DFT results

SrLaCu2Ge12 (I4/mmm); GAM; average DOS within approximately ±0.4 eV of the Fermi level 0.438 states/eV per atom
Ag2 Br6 Cs1 Rb1 (#123), P4/mmm chemical order, 33% hetero-pairs; PET-OMat-S (machine-learned potential) (remark: doubtful: the cells may differ in a second way, such as a distortion that only some of them made, so their differences needn't come from the stated change); V/N 32.7 Å³ per atom
Ni1 Si2 V5 (#115); DFT (LDA) (remark: doubtful: it includes the strain energy of another functional's geometry); formation energy per atom -0.48 eV/atom
CaFeRhP2 (F222), I-4m2 order; PET-OMat-S (machine-learned potential); V/N 15.2 Å³ per atom
Ag2 Al4 Pt1 Ru1 (#99); DFT-PBEsol; average DOS within approximately ±0.2 eV of the Fermi level 0.217 states/eV per atom; polycrystalline shear modulus in the Voigt-Reuss-Hill approximation 58.85 GPa; Hill Young's modulus E<sub>H</sub> 155.8 GPa; second-order elastic constant C<sub>11</sub> 207.8 GPa; second-order elastic constant C<sub>12</sub> 139.4 GPa; second-order elastic constant C<sub>13</sub> 115.2 GPa
CaPd2SiP (I4mm); DFT-r2SCAN; computed E<sub>g</sub> 0.00 eV
Pt1 S3 Se1 Zr1 (#6); rev-vdW-DF2; V/N 21.2 Å³ per atom
Bi4 O12 Zr3 (#139); rev-vdW-DF2; formation energy per atom -2.30 eV/atom
Hg1 Se1 Te1 Zn1 (#9); DFT-HSE06; a-axis lattice constant 8.709 Å; lattice parameter b 8.703 Å; c 7.465 Å; crystallographic density D<sub>x</sub> 6.782 g/cm³; average nearest-neighbor distance 2.578 Å
VFe5S8 (Pm); DFT-PBEsol; computed E<sub>g</sub> 0.00 eV
In6N4PAs (P3m1), -2% biaxial strain in the (0001) plane; DFT-PBEsol (remark: doubtful); strain energy 8.617 meV/atom
Fr3HCl2 (P-3m1); PET-MAD-S 1.6+D3(BJ) (machine-learned potential); lowest zone-centre optic mode frequency (negative when imaginary) 24.11 1/cm
Mn5 Te4 (#87), spin-restricted; DFT-PBEsol; average DOS within approximately ±0.2 eV of the Fermi level 1.385 states/eV per atom; energy relative to the FM-initialized state 127.5 meV per Mn atom
Cr1 Ra1 S2 (#129), +3% biaxial strain parallel to (001); DFT-HSE06; net magnetic moment μ 1.00 μB/atom
Br12 Os1 Te2 (#12); r2SCAN+rVV10; mean Te-site bond distance (CN = 3) 2.524 Å
Cs2 Ni1 Rh1 S4 (#13), -2% [010] uniaxial strain; HSE12 (remark: doubtful); computed E<sub>g</sub> 0.26 eV
Tl2LiTiCl6 (P-3m1); DFT-PBEsol; formation energy per atom -1.45 eV/atom
Fe5 Pb1 (#123), spin-restricted; DFT-HSE06 (remark: doubtful: it includes the strain energy of another functional's geometry); ΔE relative to the FM-initialized calculation 2259 meV per Fe atom
Mo1 Si2 W2 (#127); PET-OMat-S (machine-learned potential); V/N 14.6 Å³ per atom
Hf1 Sb1 Y1 (#129); DFT-PBEsol; second-order elastic constant C<sub>33</sub> 173.2 GPa; second-order elastic constant C<sub>44</sub> 46.09 GPa; Voigt-Reuss-Hill Poisson ratio ν<sub>VRH</sub> 0.297; aggregate compressional wave velocity V<sub>P</sub> 4.138 km/s; polycrystalline transverse sound velocity 2.224 km/s; Debye temperature from elastic constants 255.5 K
Ag2 Ga2 La3 Ni1 Sn1 (#8); MACE-MPA-0 (machine-learned potential); V/N 23.5 Å³ per atom
La1 Mg2 O6 Ta1 (#148), +3% [11-20] uniaxial strain; N12 (remark: doubtful); electron effective mass m* 2.90 m_0
C3 Si1 Ta1 V1 (#156), [1-100] axis strained by +1%, remaining dimensions unchanged; DFT-r2SCAN; average nearest-neighbor distance 1.949 Å; d<sub>min</sub>(Si–first shell) 1.921 Å; maximum first-shell bond length around silicon 1.942 Å
Ba1 Si1 Zn2 (#160); DFT-PBEsol; average DOS within approximately ±0.2 eV of the Fermi level 0.467 states/eV per atom; mean magnitude of the group velocity on the Fermi surface 4.033 10⁵ m/s; polycrystalline shear modulus in the Voigt-Reuss-Hill approximation 28.50 GPa; Hill Young's modulus E<sub>H</sub> 71.95 GPa; second-order elastic constant C<sub>11</sub> 100.1 GPa; second-order elastic constant C<sub>12</sub> 38.08 GPa
elpasolite cesium sodium scandium chloride, -1% biaxial strain parallel to (001); PET-MAD-S 1.6 (machine-learned potential); strain energy 0.997 meV/atom; average in-plane stress (tensile positive) -0.543 GPa
D022 titanium trialuminide (#139); DFT-HSE06; bulk modulus K 115 GPa; vs observed: bulk modulus = 97 GPa (ultrasonic pulse echo)
SrAu2GeS2Se2 (P21212), P21212 order with 46% unlike pairs; DFT-r2SCAN; formation energy per atom -0.80 eV/atom
Mn5 Zn1 (#65); DFT-PBEsol; crystallographic density D<sub>x</sub> 8.515 g/cm³; average nearest-neighbor distance 2.362 Å; a-axis lattice constant 3.825 Å; lattice parameter b 9.068 Å; c 3.824 Å; mean Zn-site bond distance (CN = 14) 2.622 Å
As1 Li1 Sn1 (#166); TM (remark: doubtful: it includes the strain energy of another functional's geometry); formation energy per atom -0.40 eV/atom
CrN (I4/mmm), +1% biaxial strain in the (110) plane; DFT-r2SCAN; a-axis lattice constant 2.958 Å; c 4.185 Å; crystallographic density D<sub>x</sub> 5.988 g/cm³; average nearest-neighbor distance 2.078 Å; d<sub>min</sub>(N–first shell) 2.078 Å; maximum first-shell bond length around nitrogen 2.105 Å; vs observed: unstrained CrN (fcc, Fm-3m): density = 6.12 g/cm³
P2 Pb1 Pd7 (#139), +2.4% biaxial strain parallel to (001); PET-OMat-S (machine-learned potential); strain energy 11.76 meV/atom; average in-plane stress (tensile positive) 4.663 GPa
Al1 Sc1 Te3 (#36); rev-vdW-DF2; V/N 31.2 Å³ per atom